{"formula": "vacancy-ordered double perovskite Rb2TeBr6", "xc": "HSEsol", "length of lattice vector a [angstrom]": 10.714, "measured": "a = 10.774 Å (synchrotron powder X-ray diffraction)"}
{"formula": "triclinic FeGe(OH)6", "sg": "No. 1", "xc": "revPBE+D3", "remark": "D3 may have made this false", "calculated band gap [eV]": 0.3}
{"formula": "TiFe", "sg": "Pm-3m", "xc": "PBE+D3", "longitudinal sound velocity [km/s]": 7.13, "transverse sound velocity vt [km/s]": 3.94, "Debye temperature θD [K]": 560, "measured": "Debye temperature = 529 K (CsCl type, Mossbauer lattice temperature from 78-295 K slope, bare Fe atom mass assumed, 57Fe Mossbauer recoil-free fraction)"}
{"formula": "orthorhombic K2O2", "sg": "No. 64", "case": "geometry optimized with r2SCAN", "xc": "RPA", "ΔHf [eV/atom]": -1.2, "measured": "formation enthalpy = -495.8 kJ/mol, or -1.285 eV/atom (298 K)"}
{"formula": "BiTaO4", "sg": "Pnna", "xc": "revPBE+D3", "remark": "of the electrons alone, at long wavelengths", "real part of the refractive index": 2.42, "double refraction": 0.0955}
{"formula": "chalcopyrite AgGaSe2", "sg": "I-42d", "xc": "r²SCAN+D3", "ΔHf [eV/atom]": -0.5, "measured": "formation enthalpy = -239.4 kJ/mol (298 K, EMF)"}
{"formula": "orthorhombic CeRhAs", "sg": "No. 62", "xc": "AM05", "mean atomic volume [Å³/atom]": 19, "measured": "volume = 19.92 Å³/atom (diffraction)"}
{"formula": "tetragonal Ca12Al14O33", "sg": "No. 82", "xc": "HSEsol", "length of lattice vector a [angstrom]": 11.924, "c-axis lattice parameter [angstrom]": 11.827}